{"compound": "BaAgScTe3", "space_group": "Pnma", "system": "temperature: 300", "method": "DFT-r2SCAN", "r2SCAN BTE lattice thermal conductivity along c at 300 K [W/m·K]": 0.79}
{"compound": "Ga₄GeN₅", "space_group": "I4̄", "method": "r2SCAN+rVV10", "polarised reflectance contrast ΔR at 633 nm [points]": 0, "average interband ε_2 from 800 to 2500 nm": 0.8, "volume-normalized absorption cross-section of a small spherical particle in water, averaged over λ = 700–1350 nm [μm² per μm³]": 39.4, "volume-normalized absorption cross-section of a small spherical particle in water, averaged over λ = 400–700 nm [μm² per μm³]": 3.1}
{"compound": "ZnSi7P2", "space_group": "I-4m2", "method": "an optimally tuned hybrid (PBE-based, with a spin-orbit correction)", "calculated lowest direct band gap minus fundamental band gap from the optimally tuned hybrid [eV]": 0.00}
{"compound": "double perovskite Ba₂MgTeO₆", "method": "DFT-HSE06", "κ_L along the highest-κ_L direction (BTE, HSE06, 300 K) [W/m·K]": 6.67}
{"compound": "CaZn₃O₄", "space_group": "Pmn2₁", "method": "DFT-r2SCAN", "formation energy from the elements [eV atom⁻¹]": -1.99}
{"compound": "sulvanite-type Cu₃TaTe₄(110)", "method": "r2SCAN+rVV10", "E_surf [J/m²]": 0.70}
{"compound": "BeIn₂S₄", "space_group": "Fd3̄m", "method": "r2SCAN+rVV10", "formation energy from the elements [eV atom⁻¹]": -0.83}
{"compound": "2H-WTe₂", "method": "DFT-HSE06", "formation energy from the elements [eV atom⁻¹]": -0.13, "experiment": "WTe2 (Pmn21): formation enthalpy -38 kJ/mol (single crystal, 298.15 K, fluorine combustion calorimetry)"}
{"compound": "CaBiO₃", "space_group": "R3", "method": "DFT-r2SCAN", "cell volume per atom [A^3/atom]": 14.9}
{"compound": "Na₂Al₄O₇", "space_group": "P3̄", "method": "DFT-r2SCAN", "magnetization M [μB/atom]": 0.00}
{"compound": "Mg₅ZrTa₂N₈", "space_group": "P1̄", "method": "DFT-HSE06", "calculated energy gap [eV]": 1.90}
{"compound": "BeGaNS", "space_group": "Pca2₁", "method": "HSE06 with spin-orbit coupling where it matters, at 300 K", "conduction-band DOS effective mass from HSE06 [m_e]": 0.33}
{"compound": "Mg₂NiCuSnSb", "space_group": "R3m", "method": "r2SCAN+rVV10", "bandwidth of hyperbolic dispersion [eV]": 0.00, "CIELAB chroma C*_ab": 24, "L* value": 57, "a*": 19, "color coordinate b*": -15, "minimum principal-axis plasma energy ħω_p,min [eV]": 5.77}
{"compound": "Ca₄CoHf₅Ti₅TaO₂₈", "space_group": "P1", "method": "the Bethe-Salpeter equation (on r2SCAN's bands)", "BSE-calculated electron–hole binding energy of the lowest-lying spin-singlet exciton [eV]": 1.728, "E(S_1) − E(T_1) [meV]": 665.1, "E(first non-dark singlet) − E(S_1) [meV]": 222}
{"compound": "Ag₂ZnGeTe₄", "space_group": "I4̄", "system": "temperature: 300, bands: hse06, carriers: electrons, doping: 19", "method": "AMSET without the carriers' screening of phonons (r2SCAN's bands fitted to HSE06's, with spin-orbit coupling)", "S (AMSET, n_e = 10¹⁹ cm⁻³, T = 300 K) [uV/K]": -128, "AMSET power factor at 300 K and optimal electron doping [μW/(cm K²)]": 10.7, "n-type PF_max at 300 K (AMSET, best axis) [μW/(cm K²)]": 11.9, "n-type power factor anisotropy at 300 K (AMSET, best-axis peak over worst-axis value at the same doping)": 1.4, "peak n-type ZT at 300 K with an assumed lattice thermal conductivity": 0.21}
{"compound": "Y₂Ti₃O₉", "space_group": "P2₁2₁2₁", "method": "an optimally tuned hybrid with spin-orbit coupling", "calculated energy gap [eV]": 4.65}
{"compound": "BeAl2O4", "space_group": "R-3", "system": "temperature: 300, mass of: Be, mass: 112.0", "method": "Boltzmann equation in r2SCAN, with Be's mass set to 112", "relative coherence contribution to the lattice thermal conductivity at 300 K (BTE, r2SCAN, one element's mass changed) [%]": 2.98, "four-phonon scattering fraction for heat-carrying modes at 300 K from the Boltzmann transport equation with r2SCAN and an altered atomic mass for one element [%]": 2.9, "mean free path Λ_50 at which the normalized cumulative κ_lat reaches 0.5 (r²SCAN BTE, one element's mass modified, T = 300 K) [nm]": 194.4, "lattice thermal conductivity along the a axis at 300 K from the Boltzmann transport equation in r2SCAN with the atomic mass of one element changed [W/m·K]": 18.25, "b-axis lattice thermal conductivity at 300 K (BTE, r2SCAN) with the atomic mass of one element changed [W/m·K]": 18.25, "κ_L along c at 300 K (r2SCAN BTE, mass of one atomic species changed) [W/m·K]": 27.66}
{"compound": "Ag₂GeO₃", "space_group": "P2₁2₁2₁", "method": "DFT-r2SCAN", "bulk elastic modulus [GPa]": 89}
{"compound": "Zr8N9", "space_group": "P-31m", "system": "spin-orbit: if heavy", "method": "linear response in r2SCAN", "EPC constant λ": 0.62}
{"compound": "Li₂ScAlS₄", "space_group": "C2", "method": "DFT-r2SCAN", "maximum electromechanical coupling coefficient k_t² [%]": 15.0, "maximum longitudinal piezoelectric strain coefficient [pC/N]": 25.6, "maximum longitudinal piezoelectric stress coefficient [C m⁻²]": 1.46, "highest e31,f of a substrate-clamped film [C m⁻²]": 1.07, "largest g_33 over all crystal orientations [mV m/N]": 123.6, "max. harvester FoM e31,f²/ε [GPa]": 6.0}
{"compound": "ordered Cd₀.₅Zn₀.₅S₂", "space_group": "P2₁/c", "method": "HSEsol", "cell volume per atom [A^3/atom]": 18.7}
{"compound": "Ag₂BeGeTe₄", "space_group": "I4̄", "method": "DFT-r2SCAN", "mass per unit volume [g/cm^3]": 5.84, "E_compound − E_competing phases [meV atom⁻¹]": -6, "cohesive energy E_c [eV atom⁻¹]": 3.00}
{"compound": "Si₃N₄", "space_group": "P6₃/m", "method": "DFT-HSE06", "calculated minimum direct band gap [eV]": 5.55, "experiment": "Si3N4 (cubic spinel, Fd-3m): band gap 4.8 eV (powder, soft X-ray absorption and emission spectroscopy)"}
{"compound": "CaB₂O₄", "space_group": "C2/c", "method": "DFT-HSE06", "calculated energy gap [eV]": 7.15}
{"compound": "Be₃Zr₂O₇", "space_group": "P4̄2₁m", "method": "DFT-r2SCAN", "bulk elastic modulus [GPa]": 200}
{"compound": "Si₂Te₃", "space_group": "P6₁22", "method": "perturbation theory (r2SCAN)", "clamped-ion permittivity ε_∞ used for AMSET transport calculations": 7.6}
{"compound": "ZnInSbTe", "space_group": "Pca21", "system": "(120) surface", "method": "DFT-r2SCAN", "E_surf [J/m²]": 0.32}
{"compound": "CaSnWO6", "space_group": "P312", "method": "DFT-HSE06", "calculated energy gap [eV]": 4.08}
{"compound": "PtAu₄", "space_group": "I4/m", "method": "DFT-r2SCAN", "mass per unit volume [g/cm^3]": 19.18, "E_compound − E_competing phases [meV atom⁻¹]": 25, "cohesive energy E_c [eV atom⁻¹]": 3.82, "Fermi-level density of states [per eV per atom]": 0.30}
{"compound": "Ga₂Al", "space_group": "P3̄m1", "method": "DFT-r2SCAN", "magnetization M [μB/atom]": 0.00}
{"compound": "tetragonal SrNbO₃", "method": "DFT-r2SCAN", "cell volume per atom [A^3/atom]": 13.1, "experiment": "SrNbO3 (Pnma): volume 13.07 Å³/atom (diffraction)"}
{"compound": "Pt2GeP2S", "space_group": "Pc", "method": "DFT-HSE06", "formation energy from the elements [eV atom⁻¹]": -0.76}